DFT results

compound & symmetry & system & lab value & method & remark & result \\
\hline
ZrTiO4 & P-4m2 & - & ZrTiO4 (alloy, Pbcn): band gap = 3.65 eV (diffuse reflectance at room temperature) & GW (G0W0 from PBE) & - & calculated smallest direct gap 3.938 eV \\
RbC8 & Fddd & -2.25% uniaxial strain along [010], other dimensions held & - & PBE+D3 & doubtful & density of states within about 0.4 eV of the Fermi level 0.181 states/eV per atom \\
ScInAlN3 & P-3m1 & - & - & GGA-PBE & - & volume 11.0 Å³ per atom \\
Al5PAs2Sb2 & R3m & - & - & GGA-PBEsol & doubtful & electron effective mass 0.13 electron masses \\
Ba2TiPbO6 & Amm2 & - & - & GGA-PBEsol & - & formation energy -2.48 eV per atom \\
ferroelectric NaNO2 & - & +3% shear strain between [001] and [100] & unstrained NaNO2 (Imm2): refractive index = 1.3455 (single crystal, at 576.2 nm, least principal value) & GGA-PBEsol & - & lowest optical phonon at the zone centre (negative if imaginary) 129.2 cm⁻¹; mean electronic relative permittivity 2.281; long-wavelength refractive index (mean over directions) 1.510 \\
GeAs2S2Te2 & I-4m2 & - & - & vdW-DF-cx & - & calculated band gap 0.00 eV \\
GaIn3O6 & R3 & - & - & GGA-PBE & - & electron effective mass 0.15 electron masses \\